DFT-r2SCAN predicts that LaNiGaAl (space group R3m, no. 160) has a volume of 20.3 Å³/atom. r2SCAN+rVV10 gives LiPdBr6 (space group C2/m, no. 12) a volume of 32.8 Å³/atom. r2SCAN+U+rVV10 gives titanium tribromide (space group P-1, no. 2) a volume of 28.6 Å³/atom. In experiments on it, the volume is 27.89 Å³/atom (diffraction). DFT-r2SCAN predicts that TiCu9In2 (space group R-3m) has a volume of 13.8 Å³/atom. DFT-r2SCAN gives Mg6Pt5Ga (space group Immm) a volume of 15.8 Å³/atom. DFT-r2SCAN predicts that V4CrAl (space group P2/m, no. 10) has a volume of 13.5 Å³/atom. DFT-r2SCAN gives Sr2Sn3 (space group P4/mbm, no. 127) a volume of 32.5 Å³/atom. DFT-r2SCAN gives Pd3Cd2In (space group Cmmm) a volume of 17.1 Å³/atom. r2SCAN+rVV10 predicts that CsAmTe4 (space group P4/nbm, no. 125) has a volume of 37.8 Å³/atom. r2SCAN+rVV10 predicts that DyHoCBr2 (space group P3m1) has a volume of 23.3 Å³/atom. DFT-r2SCAN predicts that Ru5AlGe4 (space group P4/mmm, no. 123) has a volume of 13.5 Å³/atom. DFT-r2SCAN predicts that Li4CaAs2 (space group R-3m, no. 166) has a volume of 17.9 Å³/atom. DFT-r2SCAN predicts that Y3RhGe3 (space group C2/m, no. 12) has a volume of 21.2 Å³/atom. DFT-r2SCAN gives MgInGa2 (space group Cmcm) a volume of 21.0 Å³/atom. DFT-r2SCAN predicts that lanthanum scandium gallium garnet (space group Ia-3d, no. 230) has a volume of 13.3 Å³/atom. DFT-r2SCAN gives Ca2MnAs2 (space group Ibam, no. 72) a volume of 24.0 Å³/atom. r2SCAN+U gives FeTi4(PO4)6 (space group C2, no. 5) a volume of 12.7 Å³/atom. r2SCAN+rVV10 gives CsNaZnTe2 (space group C2/c, no. 15) a volume of 35.9 Å³/atom. r2SCAN+rVV10 gives Sr8P5Cl (space group I-4) a volume of 28.1 Å³/atom. DFT-r2SCAN predicts that Ag2Au3Zn6 (space group Cmmm, no. 65) has a volume of 16.2 Å³/atom. DFT-r2SCAN predicts that LiRhCd2 (space group Fm-3m, no. 225) has a volume of 16.5 Å³/atom. DFT-r2SCAN predicts that CaHfRu6B4 (space group Pmmm) has a volume of 12.8 Å³/atom. r2SCAN+rVV10 predicts that C8H14N6S2Zn (space group P-1) has a volume of 10.0 Å³/atom. DFT-r2SCAN predicts that Rb3LiCu2F9 (space group P-3m1, no. 164) has a volume of 13.4 Å³/atom.